Calculated properties

Q: What does PET-MAD-S 1.6 (machine-learned potential) give for TiTaVSi6 in P2?
A: The E_f is -0.48 eV/atom.

Task: estimate the PET-OMat-S (machine-learned potential) result for rutile TiO2 in P42/mnm (-3% biaxial strain in the (001) plane, other dimensions held) (remark: without LO-TO splitting).
Answer: highest phonon wavenumber at q = 0 (without LO–TO splitting) 847 cm-1
As measured, unstrained TiO2 (rutile, P42/mnm) has a highest zone-centre phonon of 826 cm⁻¹ (single crystal, B2g mode).

Q: What does DFT (PBE) give for B2 RuGa in Pm-3m?
A: The mean atomic volume is 13.9 Å³ per atom.
In the lab, RuGa (Pm-3m) shows a volume of 13.64 Å³/atom (diffraction).

Q: What does PET-MAD-S 1.6 (machine-learned potential) give for Pd5InSn in R3m?
A: The mean atomic volume is 17.5 Å³ per atom.

Q: What does PW91 give for an isolated sheet of hafnium trisulfide (HfS3)?
A: The ionization energy is 6.00 eV.

Task: estimate the GW (G0W0@PBE) result for ordered AlP0.25As0.75 in Pmm2 ((001)-plane biaxial strain: +3%, cell clamped out of plane).
Answer: calculated bandgap energy 1.92 eV

Q: What does AM05 give for TaMoS2Se2 in P3m1 (remark: doubtful)?
A: The density of states N(E) averaged over approximately E_F ± 0.4 eV is 0.344 states/eV per atom.

Q: What does DFT (PBEsol) give for purple plague (AuAl2) (at a pressure of 6 GPa)?
A: The a-axis lattice constant is 5.909 angstrom, the calculated density is 8.080 g/cm3, the mean nearest-neighbor separation is 2.559 angstrom, the shortest center-to-vertex distance in the Au coordination polyhedron is 2.559 angstrom, the maximum first-shell bond length around gold is 2.559 angstrom and the relative volume variation is -4.564 %.
In the lab, AuAl2 (face-centred cubic, Fm-3m) at ambient pressure shows a = 6 Å. In the lab, AuAl2 (fcc, Fm-3m) at ambient pressure shows a density of 7.71 g/cm³ (X-ray density from lattice constant).

Task: estimate the DFT (PBEsol) result for divanadium hydride (V2H) in I4_1/amd (biaxial ε_∥ = +2%, (100) plane).
Answer: density of states N(E) averaged over approximately E_F ± 0.4 eV 0.744 states/eV per atom

Task: estimate the DFT (PBE) result for hexagonal cadmium telluride (at a pressure of 1 GPa).
Answer: a-axis lattice constant 4.630 angstrom, c 7.598 angstrom, calculated density 5.651 g/cm3, mean nearest-neighbor separation 2.839 angstrom, shortest center-to-vertex distance in the Cd coordination polyhedron 2.839 angstrom and maximum first-shell bond length around cadmium 2.843 angstrom
As measured, CdTe (P63mc) at ambient pressure has a = 4.57, c = 7.47 Å. As measured, CdTe (wurtzite, P63mc) at ambient pressure has a density of 5.9 g/cm³ (300 K).

Task: estimate the DFT (PBEsol) result for RuCoSi4 in R-3m.
Answer: E_f -0.44 eV/atom

Task: estimate the r2SCAN meta-GGA result for PtPd in Fd-3m.
Answer: calculated density 16.57 g/cm3, mean nearest-neighbor separation 2.775 angstrom and a-axis lattice constant 7.849 angstrom